First-principles data

* fcc calcium metal, under uniaxial strain of +1.5% in the [111] direction: DFT-HSE06 density of states within about 0.2 eV of the Fermi level 0.955 states/eV per atom, mean Fermi velocity 5.625 10⁵ m/s
* ZrSeTe (space group C2/m): r²SCAN+SOC density of states within about 0.2 eV of the Fermi level 0.109 states/eV per atom
* Ca₂PdNiZn (space group Imm2): DFT-PBEsol density of states within about 0.2 eV of the Fermi level 0.465 states/eV per atom
* TiPtZn (space group P-3m1): TM density of states within about 0.2 eV of the Fermi level 0.357 states/eV per atom
* ordered W₀.₅Mo₀.₅O₂ (space group Cmmm), under uniaxial strain of -0.75% in the [001] direction: DFT-PBEsol density of states within about 0.2 eV of the Fermi level 0.280 states/eV per atom, Drude plasma energy (mean over directions) 4.117 eV, resistivity times mean free path, ρλ (mean over directions) 15.99 10⁻¹⁶ Ω m², energy relative to the unstrained cell 0.753 meV/atom, uniaxial stress, positive in tension -3.216 GPa
* B2NAs (space group Pmn21), on the lattice of B2NP: DFT-PBEsol density of states within about 0.2 eV of the Fermi level 0.079 states/eV per atom
* Cs3O4F (space group I4/mmm), on the lattice of Rb3O4F: AM05 density of states within about 0.2 eV of the Fermi level 1.127 states/eV per atom
* B₃N₂Sb (space group P3m1): DFT-PBEsol density of states within about 0.2 eV of the Fermi level 0.166 states/eV per atom
* Ti₂InSb₃ (space group P-4m2): LAK density of states within about 0.2 eV of the Fermi level 0.533 states/eV per atom
* Sc₃Ru₂Pt (space group Cmmm): DFT-HSE06 density of states within about 0.2 eV of the Fermi level 0.372 states/eV per atom
* VNi3Se4 (space group P-43m): DFT-r2SCAN density of states within about 0.2 eV of the Fermi level 1.209 states/eV per atom
* LiSnP (space group P63mc): optPBE-vdW density of states within about 0.2 eV of the Fermi level 0.260 states/eV per atom
* TiNbCoAl₅ (space group P4/mmm): BEEF-vdW density of states within about 0.2 eV of the Fermi level 0.686 states/eV per atom
* VFeIrPt (space group Pmmm): DFT-r2SCAN (remark: doubtful) density of states within about 0.2 eV of the Fermi level 0.498 states/eV per atom, mean Fermi velocity 3.937 10⁵ m/s, spin polarisation near the Fermi level -73.13 %, shear modulus (Hill average) 137.4 GPa, Young's modulus (Hill average) 345.7 GPa, largest spin moment on one atom 3.110 μB
* HfTaNbC₃ (space group P3m1), (11-20) plane strained biaxially by +1.2%: DFT-PBEsol density of states within about 0.2 eV of the Fermi level 0.297 states/eV per atom, Drude plasma energy (mean over directions) 5.732 eV, resistivity times mean free path, ρλ (mean over directions) 11.03 10⁻¹⁶ Ω m², energy relative to the unstrained cell 6.281 meV/atom, mean in-plane stress, positive in tension 7.324 GPa
* 1T-TiSe2 (space group P-3m1), +3.6% uniaxial strain along [11-20]: N12-SX density of states within about 0.2 eV of the Fermi level 0.074 states/eV per atom
* AuSn₂ (space group R-3m): rSCAN density of states within about 0.2 eV of the Fermi level 0.482 states/eV per atom, mean Fermi velocity 9.849 10⁵ m/s
* MgLaCu2 (space group Fm-3m): optB88-vdW density of states within about 0.2 eV of the Fermi level 0.796 states/eV per atom, mean Fermi velocity 4.077 10⁵ m/s
* 1T-niobium(IV) selenide, at a pressure of 2 GPa: r²SCAN+D3(BJ) density of states within about 0.2 eV of the Fermi level 0.563 states/eV per atom, mean Fermi velocity 4.861 10⁵ m/s
* Sc₃SeP₂ (space group Immm): DFT-r2SCAN density of states within about 0.2 eV of the Fermi level 0.289 states/eV per atom
* Ti₃Nb₃Au₂ (space group R32): MS-PBEl density of states within about 0.2 eV of the Fermi level 0.633 states/eV per atom
* La₄N₃ (space group I4/mmm): optB88-vdW density of states within about 0.2 eV of the Fermi level 0.406 states/eV per atom
* Cu₃AsS₄ (space group P-43m), (111) plane strained biaxially by +3%: DFT-r2SCAN density of states within about 0.2 eV of the Fermi level 0.363 states/eV per atom, energy relative to the unstrained cell 14.11 meV/atom, mean in-plane stress, positive in tension 3.811 GPa
* ScRhCuSi (space group F-43m): DFT (LDA) density of states within about 0.2 eV of the Fermi level 0.523 states/eV per atom, mean Fermi velocity 4.337 10⁵ m/s
* Zr₂NbC₂ (space group C2/c), in the unit cell of Ta₂NbC₂: r²SCAN+SOC density of states within about 0.2 eV of the Fermi level 0.460 states/eV per atom
* BeAlB (space group F-43m): AM05 density of states within about 0.2 eV of the Fermi level 0.041 states/eV per atom
* WNb (space group P4₂/mmc): DFT-PBEsol density of states within about 0.2 eV of the Fermi level 0.941 states/eV per atom
* TiAu₂ (space group I4/mmm), (100) plane strained biaxially by +2.4%: mBEEF density of states within about 0.2 eV of the Fermi level 0.441 states/eV per atom, mean Fermi velocity 3.472 10⁵ m/s, spin polarisation near the Fermi level 41.04 %, largest spin moment on one atom 0.500 μB
* MgYAl (space group P6₃/mmc): DFT-HSE06 density of states within about 0.2 eV of the Fermi level 0.413 states/eV per atom
* Sr₂Zn₂GeSn (space group P-6m2): DFT-HSE06 density of states within about 0.2 eV of the Fermi level 0.204 states/eV per atom
* AuZn₅ (space group P-62m), -1.5% biaxial (0001) strain at constant perpendicular cell length: BEEF-vdW density of states within about 0.2 eV of the Fermi level 0.250 states/eV per atom, energy relative to the unstrained cell 4.739 meV/atom, mean in-plane stress, positive in tension -3.034 GPa
* full-Heusler Co₂FeAl, under uniaxial strain of -2.4% in the [001] direction: DFT-PBEsol density of states within about 0.2 eV of the Fermi level 0.288 states/eV per atom, mean Fermi velocity 5.835 10⁵ m/s, spin polarisation near the Fermi level 49.45 %, largest spin moment on one atom 2.721 μB, energy relative to the unstrained cell 3.666 meV/atom, uniaxial stress, positive in tension -4.595 GPa; vs experiment: CoFe0.5Al0.5 (Pm-3m): ordered moment = 2.68 μB (film, 10 nm, for Fe, 300 K, XMCD sum rules)